Simulation summary

At the HSE06 hybrid DFT level, LiLa2AgO2S2 (#115) shows a calculated band gap of 3.4 eV.

According to HSE06+D3(BJ), C3Br6 (#2) has a calculated band gap of 3.4 eV.

According to HSE06 hybrid DFT, LiNbIrAl (#216) has a calculated band gap of 0.7 eV.

According to DFT (PBEsol), Zr2WRu3Si3 (#38) ((001) in-plane biaxial strain of -1.5%) has a calculated band gap of 0.0 eV.

According to MS-B86bl, CaRuC (P4/nmm) (on the lattice of CaFeC) has a calculated band gap of 0.0 eV.

According to GW (G₀W₀@r²SCAN), HgGaCl4 (#2) (+2.4% strain applied along the [100] axis) has a calculated band gap of 5.2 eV.

At the HSE06 hybrid DFT level, MgCdHg2Se4 (#160) (R3m configuration, 20% heteroatomic pairs) shows a calculated band gap of 0.7 eV.

At the HSE06 hybrid DFT level, Cd2Zn3STe4 (#160) (shear strain of +2.25% between the [1-100] and [11-20] directions) shows a calculated band gap of 1.0 eV.

At the DFT (PBEsol) level, NaBaTiBiO6 (#216) ((001) in-plane biaxial strain of -0.5%) (remark: doubtful: two programs disagree under PBEsol) shows a calculated band gap of 0.9 eV.

According to DFT (PBEsol), CaIn5O8 (#216) (15 GPa) has a calculated band gap of 0.0 eV.

At the HSE06 hybrid DFT level, NbCr3Al2C2 (#156) ((0001) in-plane biaxial strain of -1%) shows a calculated band gap of 0.0 eV.

At the DFT (PBEsol) level, HfTiZr4Si4 (P4/m) (-1% biaxial strain in the (001) plane) shows a calculated band gap of 0.0 eV.

At the GW (G₀W₀@HSE06) level, ScB6As7 (#146) (lattice fixed to that of AlB6As7) shows a calculated band gap of 1.9 eV.

Experimentally, Cd0.75Hg0.25Te (alloy, F-43m) has an optical gap of 1.03 eV (film, electrodeposited, annealed at 300 C, optical absorption). At the r²SCANh level, Cd3HgTe4 (#38) shows a calculated band gap of 1.1 eV.

According to GW (G₀W₀@r²SCAN), Cd2Mn2SSe3 (P1) (+1.2% uniaxial strain along [001]) has a calculated band gap of 2.2 eV.

At the r2SCAN meta-GGA level, Ti3RuCoCu (I4/mmm) shows a calculated band gap of 0.0 eV.

According to PBEsol+D3(BJ), Ag2GeSSe2 (#36) (remark: doubtful: the gap is so narrow that the bands may be crossed or inverted) has a calculated band gap of 0.1 eV.

At the vdW-DF3-opt2 level, PbCdSe2 (#59) (lattice fixed to that of PbZnSe2) (remark: doubtful: the gap is so narrow that the bands may be crossed or inverted) shows a calculated band gap of 0.1 eV.

At the HSE06 hybrid DFT level, PbAs (#194) shows a calculated band gap of 0.0 eV.

As measured, N2 (Pa-3) has an optical gap of 8.5 eV (film, 6 K, VUV absorption). According to HSE06+D3, N (Immm) (at 1.5 GPa) has a calculated band gap of 9.1 eV.

According to mBJ, Na2AgTl3S6 (#12) has a calculated band gap of 1.0 eV.

According to DFT (PBEsol), Pd5Ag2Cu2Sn3 (Imm2) (+2.4% uniaxial strain along [001], other dimensions held) has a calculated band gap of 0.0 eV.

At the r²SCAN+rVV10 level, KZnBi (#129) shows a calculated band gap of 0.0 eV.

At the SCAN level, Ga3SbAs4 (#156) (lattice fixed to that of Ga3AlAs4) shows a calculated band gap of 0.0 eV.